Computed values

crystal; space group; system; theory; remark; result; experiment
Zn3(AsO4)2; P21/c; (011) surface; r2SCAN meta-GGA; -; "CBM depth below vacuum (semi-local functional) 5.05 eV; semilocal ionization energy 8.09 eV"; -
LaSb3Se6; P21/m; (100) surface; r2SCAN meta-GGA; -; γ_surf 0.2 J m-2; -
Li2ZnSnTe4; I-42m; -; HSE06+D3; -; formation energy per atom -0.6 eV/atom; -
monoclinic ZnPSeS₂; C2/m, no. 12; start: HSE06; G0W0@HSE06 (with r2SCAN's spin-orbit coupling added); -; "smallest direct quasiparticle gap from G0W0 on top of HSE06, including SOC 3.69 eV; smallest vertical gap relative to the band gap Eg, both from HSE06-based G₀W₀ with spin-orbit effects included 0.37 eV"; -
hexagonal NaTaO₂; P6₃/mmc, no. 194; ion: Li, by: interstitial, directions: 1; r2SCAN (on a learned potential's structures, which DFT didn't relax again where its forces were small, with any size correction from that potential's own relaxations); -; migration energy Em of Li_i along the easiest route 0.72 eV; -
orthorhombic FeO(100) surface; Immm, no. 71; -; r2SCAN+U; -; "E_ads (H₂O, metal/metalloid ion site) -0.50 eV; E_ads (NH₃, metal/metalloid ion site) -0.55 eV; ΔΔE_ads(H₂O − NH₃) at a metal/metalloid ion site 0.05 eV"; -
monoclinic FeCo₄Ga; C2/m, no. 12; -; r2SCAN meta-GGA; -; minimum site-exchange energy of two unlike atoms 0.01 eV; -
monoclinic Cu₂GeTeS₂; Cc, no. 9; neutral vacancy on the Cu sublattice; r2SCAN meta-GGA; -; change in total supercell magnetisation on introducing a vacancy 0.00 μ_B; -
monoclinic Y₂Si₄CN₆; P2₁/c, no. 14; -; r2SCAN meta-GGA; -; net magnetic moment μ 0.0 μB per atom; -
monoclinic Nb₁₁Ga₄; P2/m, no. 10; -; DFT (PBEsol); -; formation energy per atom -0.2 eV/atom; -
cubic CaIn₂O₄; Fd3̄m, no. 227; -; HSEsol; -; "computed minimum direct band gap 3.60 eV; volumetric mass density 5.70 g/cm³; E_compound − E_competing phases 10 meV atom⁻¹"; CaIn2O4 (orthorhombic, Pnma): band gap = 3.88 eV (powder, diffuse reflectance)
Ni2In-type MnNiGa(112̄0) surface; -; -; RPBE; on (11−20), next to Mn and Ni; dissociative chemisorption energy of N₂ with fragments on neighbouring sites at the RPBE level -1.09 eV; -
LaMg2; P-62m; -; r2SCAN+rVV10; -; computed band-gap energy 0.0 eV; LaMg2 (C15, Fd-3m): band gap = 0 eV (a metal, no gap)
tetragonal HgCd₃Te₄; P4̄m2, no. 115; -; HSE06 hybrid DFT; -; computed minimum direct band gap 1.11 eV; Cd0.75Hg0.25Te (alloy, F-43m): optical gap = 1.03 eV (film, electrodeposited, annealed at 300 C, optical absorption)
trigonal VMoC(011̄1) surface; P3m1, no. 156; -; DFT (PBEsol); -; γ_surf 2.6 J m-2; -
tetragonal Ti₃Re₂Ni(001) surface; P4/mmm, no. 123; -; r2SCAN meta-GGA; -; ΔE_H* (r2SCAN) -0.761 eV; -
Na4OBr2; I4/mmm; -; DD-RSH-CAM with spin-orbit coupling; -; computed Eg^dir − Eg (DD-RSH-CAM) 0.00 eV; -
monoclinic Sn₂WO₅; P2₁/c, no. 14; -; r2SCAN meta-GGA; -; "volumetric mass density 6.09 g/cm³; E_compound − E_competing phases 8 meV atom⁻¹; E_coh per atom 5.45 eV/atom"; -
hexagonal Ta₄Cu₃(101̄1) surface; P6/mmm, no. 191; -; r2SCAN meta-GGA; -; γ_surf 2.6 J m-2; -
black dioptase (CuSiO₃); R3̄, no. 148; -; r2SCAN+U; -; net magnetic moment μ 0.0 μB per atom; -
hexagonal Nb₅Ge₃B; P6₃/mcm, no. 193; partner: Ag(111), face: (1 0 0); r2SCAN meta-GGA; -; "W_adh with Ag(111) (DFT, r²SCAN) 1.77 J m-2; wetting ratio Wad/2γ with Ag(111) (r²SCAN) 0.98; γ_int with Ag(111) (r2SCAN) 1.13 J m-2"; -
trigonal Mg₂Al₂Po₅; P3̄m1, no. 164; -; G0W0@r2SCAN; -; computed G₀W₀ gap 0.43 eV; -
tetragonal Heusler Rh₂FeSn; -; -; r2SCAN meta-GGA; -; formation energy per atom -0.4 eV/atom; -
keithconnite (Pd₂₀Te₇); -; -; RPBE; -; "RPBE ΔE_ads(*H) -0.41 eV; energy of adsorption of H minus that of OOH using the Hammer–Hansen–Nørskov revised PBE (RPBE) functional -4.32 eV"; -